DFT results

Formula & Symmetry & Case & expt. & Functional & Remark & Result \\
\hline
rock-salt strontium oxide & - & - & highest zone-centre phonon 227 cm⁻¹ (infrared dielectric response) & HSEsol & without LO-TO splitting & highest zone-center phonon 219 cm-1 \\
cubic barium zirconate & - & - & formation enthalpy -1779.4 kJ/mol & BLYP & - & formation energy -3.42 eV/atom \\
orthorhombic titanium(III) oxychloride & Pmmn & - & band gap 1.8 eV (bulk) & r2SCANh & - & calculated least direct gap 1.67 eV \\
trigonal CaMg$_{2}$Bi$_{2}$ & P$\bar{3}$m1 & - & - & DFT-r2SCAN & - & calculated band gap 1.11 eV \\
defect chalcopyrite ZnGa2S4 & I-4 & - & a = 5.274, c = 10.44 Å (defect chalcopyrite, 298 K, structure uncertain) & DFT-PBEsol & - & lattice constant a 5.258 Å; lattice constant c 10.336 Å \\
monoclinic molybdenum pentafluoride & C2/m & - & volume 14.65 Å³/atom (diffraction) & DFT-r2SCAN & - & volume 14.6 Å³/atom \\
MnP-type platinum silicide & - & - & a = 5.61, b = 3.6, c = 5.95 Å (powder, X-ray diffraction, on the paper's own axes) & SCAN & - & lattice constant a 5.580 Å; lattice constant b 3.603 Å; lattice constant c 5.879 Å \\
full-Heusler Ni$_{2}$HfSn & Fm$\bar{3}$m & - & volume 15.19 Å³/atom (diffraction) & DFT (LDA) & - & volume 14.4 Å³/atom \\
CuFeS2 & I-42d & - & longitudinal speed of sound 4.72 km/s (tetragonal chalcopyrite, ceramic, 300 K, ultrasonic 5 MHz transducer), transverse speed of sound 2.536 km/s (tetragonal chalcopyrite, ceramic, 300 K, ultrasonic 5 MHz transducer), Debye temperature 319 K (tetragonal chalcopyrite, ceramic, 300 K, from elastic constants, derived from ultrasonic sound velocities) & BEEF-vdW & - & longitudinal speed of sound 4.99 km/s; transverse speed of sound 2.42 km/s; Debye temperature 304 K \\
tetragonal perovskite barium titanate & - & - & volume 12.86 Å³/atom (diffraction) & r2SCAN+D4 & - & volume 12.9 Å³/atom \\
rock-salt CsF & Fm-3m & - & C44 7.03 GPa (NaCl structure, single crystal, 298 K, adiabatic, ultrasonic) & B3LYP & - & elastic constant C33 38.1 GPa; elastic constant C44 8.4 GPa; elastic constant C66 8.4 GPa \\
KTP-type rubidium titanyl phosphate & - & - & - & revPBE & - & bulk modulus 69 GPa \\
orthorhombic Cs$_{2}$Sb & Pnma & cell and ions relaxed in r2SCAN+rVV10 & - & G₀W₀@r2SCAN, plus r2SCAN's shift by spin-orbit coupling & - & calculated least direct gap 1.23 eV \\
zinc-blende CdTe & F-43m & - & volume 34.01 Å³/atom (diffraction) & DFT-PBEsol & - & volume 34.2 Å³/atom \\
Na2WO4 & Fd-3m & - & volume 13.59 Å³/atom (298 K, diffraction) & B3LYP & - & volume 13.9 Å³/atom \\
orthorhombic tetraindium triselenide & Pnnm & - & longitudinal speed of sound 3.15 km/s (polycrystal, ultrasonic measurement), transverse speed of sound 1.81 km/s (polycrystal, ultrasonic measurement), Debye temperature 198 K (from elastic constants, ultrasonic pulse-echo) & RPBE & - & longitudinal speed of sound 2.07 km/s; transverse speed of sound 1.30 km/s; Debye temperature 129 K \\
tetragonal zirconium silicon sulfide & P4/nmm & - & - & DFT-r2SCAN & - & isotropic shear modulus 94.6 GPa; isotropic Young's modulus 230 GPa; elastic constant C11 273 GPa; elastic constant C12 70.9 GPa; elastic constant C13 80.4 GPa; elastic constant C33 202 GPa \\
cristobalite-type BPO4 & I-4 & - & - & HSEsol & - & calculated band gap 9.51 eV \\
Ti$_{3}$GeC$_{2}$ MAX phase & - & - & - & DFT-r2SCAN & - & cohesive energy 6.48 eV per atom \\
orthorhombic potassium ferrite & Pbca & - & volume 15.55 Å³/atom (diffraction) & DFT-HSE06 & - & volume 15.8 Å³/atom \\
kosmochlor (NaCrSi$_{2}$O$_{6}$) & - & - & volume 10.46 Å³/atom (diffraction) & r2SCANh & - & volume 10.4 Å³/atom \\
1T-TiS2 & P-3m1 & - & formation enthalpy -1.475 eV/atom (powder, combustion calorimetry) & DFT-PBE & - & formation energy -1.30 eV/atom \\
Magnéli phase tetravanadium heptoxide & - & - & formation enthalpy -2657 kJ/mol (298 K) & MS2 & - & formation energy -2.57 eV/atom \\
Dy-211 (BaDy$_{2}$CuO$_{5}$) & - & - & - & BLYP & - & formation energy -2.80 eV/atom \\